First-principles data

compound	symmetry	system	functional	remark	result	lab value
Fe₂Co₂PdNi₃	Pmm2, #25	+3% shear, axes [100] and [010]	DFT (PBEsol)	-	net magnetization 1.4 μ_B/atom	-
VP3O9	Cc	-	DFT (r2SCAN)	-	maximum local spin moment 1.850 μB	-
Nb₂CS₂	-	two-dimensional (2D) nanosheet, uniaxial ε = +1% along the shortest lattice translation	PET-OMat-S (machine-learned potential)	-	E(ε) − E(0) 1.041 meV/atom; σ2D (uniaxial, tensile positive) 1.777 N/m	-
CeRu₂Si₂	I4/mmm, #139	-3% strain applied along the [100] axis	DFT (PBEsol)	doubtful	net magnetization 0.0 μ_B/atom	-
Ca4V2O7	Cmce	-	PBE+U	-	atomic volume 13 A^3/atom	-
Ta₂VMoS₈	Pmm2, #25	-	DFT (LDA)	-	atomic volume 17 A^3/atom	-
Ba2SrSeO6	Fm-3m	-	DFT (PBEsol)	-	ΔEf -2.3 eV/atom	-
WNbS2Se2	P3m1	+1.6% biaxial strain in the (0001) plane	GFN1-xTB (tight binding)	-	calculated energy band gap 0.0 eV	-
BiNbO4	Pnna	-	DFT (r2SCAN)	-	ΔEf -2.3 eV/atom	-
SiSn	P63mc	-	DFT (PBEsol)	doubtful: it includes the strain energy of another functional's geometry	total-energy difference E − E_R3̄m -71.35 meV/atom	-
ZrWO5	I4mm	at 5 GPa	DFT (LDA)	doubtful	orientationally averaged effective hole mass (harmonic average) 1.551 m_e	-
Sn₂GeSi	Pmm2, #25	ε_biax = +0.5% in the (001) plane	DFT (LDA)	-	longest Sn–neighbour distance in the first coordination sphere 2.739 Å; strain along the (001) plane normal -0.465 %	-
4H-ZnS	P63mc	-	MACE-MPA-0 (machine-learned potential)	-	atomic volume 20 A^3/atom	volume 19.81 Å³/atom (4-layer polytype, diffraction)
Al₂SnWO₈	Cm, #8	-	PET-MAD-S 1.6 (machine-learned potential)	-	atomic volume 12 A^3/atom	-
NaBiS₂	Fdd2, #43	-	DFT (PBE)	-	calculated energy band gap 1.3 eV	NaBiS2 (alloy, Fm-3m): band gap 1.4 eV (nanostructure, optical absorption)
hexagonal La2O3	P-3m1	+3% uniaxial strain along [11-20], other dimensions held	DFT (PBEsol)	-	average nearest-neighbor distance ⟨dNN⟩ 2.437 Å; minimum first-shell coordination distance d_min of La 2.376 Å; longest La–neighbour distance in the first coordination sphere 2.755 Å	-
LaYTe₆	Amm2, #38	ε_biax = +0.8% in the (001) plane	optB88-vdW	-	calculated energy band gap 0.0 eV	-
27R-SiC	-	-	PBE+D3	-	atomic volume 10 A^3/atom	volume 10.34 Å³/atom (27-layer polytype, diffraction)
TiVO₄	Cmmm, #65	ε_biax = +3% in the (001) plane	DFT (PBE)	-	atomic volume 11 A^3/atom	-
LaYMn₂O₆	P3̄m1, #164	-	SevenNet-l3i5 (machine-learned potential)	-	atomic volume 14 A^3/atom	-
hcp Al	-	-	rSCAN	-	atomic volume 16 A^3/atom	Al (Fm-3m): volume 16.41 Å³/atom (diffraction)
HfSn₂GeO₈	Pmmm, #47	ε_biax = +0.8% in the (100) plane	DFT (r2SCAN)	-	atomic volume 12 A^3/atom	-
Zr3S4	Cmmm	+3% biaxial strain in the (100) plane	DFT (PBE)	doubtful	E(ε) − E(0) 16.30 meV/atom	-
Lu₃Sb₅O₁₂	I4̄3m, #217	-	MACE-MPA-0 (machine-learned potential)	-	ΔEf -2.4 eV/atom	-